DFT-HSE06 predicts that hexagonal TiNi2Si [#194] has a calculated bandgap energy of 0.00 eV. r2SCAN+rVV10 predicts that orthorhombic Ge3Se [#63] has a ΔEf of 0.29 eV atom⁻¹. DFT-PBEsol gives MgHg3Te4 [P-43m] an incompressibility of 40 GPa. r2SCAN+D3(BJ) predicts that rhombohedral Sc2GaAl2N5 [#160] has a calculated bandgap energy of 1.06 eV. DFT-r2SCAN predicts that Sr2MgGa7 [C222] (remark: doubtful: the cell and its end members may not have kept one structure) has a mixing energy relative to SrGa4 and SrMg4 in the I4/mmm structure of -49.89 meV per atom. r2SCAN+D3(BJ) gives orthorhombic BiN2F5 [#71] (shear strain of +2.4% between the [010] and [100] directions) (remark: doubtful: the cell may not be fully relaxed; without LO-TO splitting) a top zone-centre optical mode of 2413 cm⁻¹. DD-r2SCANH gives rhombohedral CdSiBr6 [#148] a calculated Eg^dir of 2.897 eV. DFT-r2SCAN gives monoclinic Au3Sn6BiSb2 [#12] (-1.5% strain applied along the [001] axis) a d_max from Sn to its first coordination shell of 3.147 angstrom. DFT-PBEsol predicts that monoclinic K2CaCl4 [#12] (under biaxial strain of -1% in the (010) plane) has an εs of 6.7. DFT-HSE06 gives monoclinic BeZnCd4Se6 [#8] a ΔEf of -0.80 eV atom⁻¹. r2SCAN+rVV10 predicts that trigonal SnAs4Se7 [#164] has a ΔEf of -0.14 eV atom⁻¹. PBEsol0 gives orthorhombic BiNbO4 [#36] (under biaxial strain of +1% in the (001) plane) a calculated Eg^dir of 4.591 eV. When BiNbO4 (P-1) is measured, the optical gap is 3.36 eV (at an unstated temperature, by diffuse reflectance, on a polycrystal). DFT-PBEsol predicts that tetragonal BaCaSe2 [#123] has an isotropic aggregate VS of 2.416 km s⁻¹ and a θD^el of 254.6 K. PET-OMAD-S+D3(BJ) (machine-learned potential) predicts that trigonal MgCd7SSe7 [#156] (biaxially strained by -1.5% in the (0001) plane, cell otherwise fixed) (remark: without LO-TO splitting) has a top zone-centre optical mode of 323 cm⁻¹. DFT-r2SCAN gives tetragonal Tl2PBi [#122] an electronic density of states near the Fermi level (within about 0.4 eV) of 0.153 states/eV per atom and a maximum phonon frequency at Γ (simulation cell) of 264.1 cm⁻¹. DFT-HSE06 predicts that CaZnAsN [P4/nmm] (remark: without LO-TO splitting) has a top zone-centre optical mode of 774 cm⁻¹.